First-principles data

| Crystal | Symmetry | Case | Method | Remark | Atomic volume [Å^3/atom] | measured |
|---|---|---|---|---|---|---|
| GaAlPAs | P3m1 | -1.5% biaxial strain in the (0001) plane | PBEsol+D3(BJ) | - | 20.7 | - |
| Pt3V | P63/mmc, no. 194 | ferromagnetically ordered | PBEsol | - | 14.4 | Pt3V (Pm-3m): volume 14.49 Å³/atom (diffraction) |
| C2Cl4N3P | Cmcm | - | PET-MAD-S 1.6+D3(BJ) (machine-learned potential) | - | 19.3 | - |
| AgRh2CoAl4 | R-3m | - | MACE-MPA-0 (machine-learned potential) | - | 13.7 | - |
| Al3AsInSb3 | Amm2, no. 38 | - | LDA | - | 27.9 | - |
| Co2GaHf2InIr2 | P-4m2, no. 115 | P-4m2 site ordering, fraction of unlike pairs = 67% | PET-OMat-S (machine-learned potential) | - | 15.7 | - |
| Hf2InTe4 | P2/m | +1% uniaxial strain along [010] | PBEsol | - | 31.9 | - |
| GeO4Sr2 | I4/mmm, no. 139 | - | MACE-MPA-0 (machine-learned potential) | - | 13.4 | - |
| AtCl2I | P-1, no. 2 | 1 GPa | HSE06+D3 | - | 34.2 | - |
| C10H6Se2 | P-1, no. 2 | 1.5 GPa | HSE06+D3 | - | 11.0 | C10H6Se2 (P-1) at ambient pressure: volume 12.25 Å³/atom (298 K, diffraction) |
| F6K2NaU | Fm-3m, no. 225 | - | PBEsol | - | 18.3 | - |
| Al2N5Sc3 | I-4m2, no. 119 | - | PET-MAD-S 1.6 (machine-learned potential) | - | 12.7 | - |
| Cu3IrSc4 | P4/mmm, no. 123 | - | AM05 | - | 16.5 | - |
| BaCaSr4 | Amm2, no. 38 | - | PET-OMat-S (machine-learned potential) | - | 54.1 | - |
| beta2-F6Na2U | - | - | HISS | - | 12.8 | F6Na2U (P3): volume 13.01 Å³/atom (diffraction) |
| La5Nb2O12 | C2/m, no. 12 | uniaxial strain ε = +0.75% along [100] | r²SCAN | - | 15.6 | - |
| NbF5 | P4/n | at 3 GPa | vdW-DF | - | 13.1 | NbF5 (C2/m) at ambient pressure: volume 14.72 Å³/atom (diffraction) |
| HfO4Si | F-43m, no. 216 | uniaxial strain ε = +2.4% along [110] | PBEsol | - | 23.1 | unstrained HfO4Si (I41/amd): volume 10.73 Å³/atom (diffraction) |
| Cd9Li | Pmmm, no. 47 | - | PBEsol | - | 20.3 | - |
| IrRu5 | Cmmm, no. 65 | 9 GPa | PBEsol | - | 13.1 | - |
| BaHLaS2 | P4/nmm, no. 129 | - | PET-MAD-S 1.6 (machine-learned potential) | - | 25.4 | - |
| wurtzstannite Cu2GeHgS4 | - | 12 GPa | HSE06 | - | 17.8 | Cu2GeHgS4 (I-42m) at ambient pressure: volume 19.84 Å³/atom (diffraction) |
| CeYAu4In2 | P4/mmm | - | MACE-MPA-0 (machine-learned potential) | - | 22.3 | - |
| rhombohedral boron subnitride B13N2 | - | - | MACE-MPA-0 (machine-learned potential) | - | 7.1 | volume 7.00 Å³/atom (297 K, diffraction) |
| CsFeSb | P4/nmm, no. 129 | - | MACE-MPA-0 (machine-learned potential) | doubtful: it relaxed to a cell whose proportions differ from the given one's by over 8% | 36.4 | - |
| C9H6CrO3 | P21/m, no. 11 | 3 GPa | HSE06+D3 | - | 9.5 | C9H6CrO3 (P21/m) at ambient pressure: volume 11.10 Å³/atom (100 K, diffraction) |
| As2Cs3Na3 | P3m1, no. 156 | - | PBEsol | - | 37.8 | - |
| CaIrCoSi2 | C2 | - | r²SCAN | - | 15.8 | - |
| Cd3Hg2Se3Te2 | R3m, no. 160 | 4 GPa | SOGGA | - | 22.8 | - |
| CSi5Sn2 | I-4, no. 82 | ε_biax = +3.6% in the (001) plane | vdW-DF-cx | - | 20.9 | - |
| HgS3SeZn3 | Amm2, no. 38 | - | PBEsol | - | 21.5 | - |
| Cl2HgPb2S2 | C2/m, no. 12 | - | r2SCAN+rVV10 | - | 28.2 | - |